With r²SCAN, we obtain for In3Ga2AlP6 in Pm a calculated band gap of 1.58 eV.
Calculations on InB3AsSb3 in Amm2 with r²SCAN (remark: doubtful: the gap is so narrow that the bands may be crossed or inverted) yield a calculated band gap of 0.07 eV.
With WC, we obtain for Zr3NbTi2Ge4 in Amm2, #38 (under biaxial strain of +1.6% in the (100) plane, other dimensions fixed) a calculated band gap of 0.00 eV.
Calculations on RbLi2CrO4 in I-42m (spins alternating (101) planes) with HSE yield a calculated band gap of 2.70 eV.
With HSE, we obtain for TaMoCo in I4mm, #107 a calculated band gap of 0.00 eV.
Calculations on Ge2SSe in Pmc21, #26 with rev-vdW-DF2 yield a calculated band gap of 0.91 eV. In experiments on Ge2SSe (alloy, Pnma), the band gap is 1.38 eV (polarised absorption and photoreflectance).
With HSE06+D3, we obtain for GeH3Cl in Cmc21 a calculated band gap of 6.15 eV.
With DD-RSH-CAM, we obtain for SeO2Cl2 in Fdd2, #43 (under 4 GPa) a calculated band gap of 5.41 eV.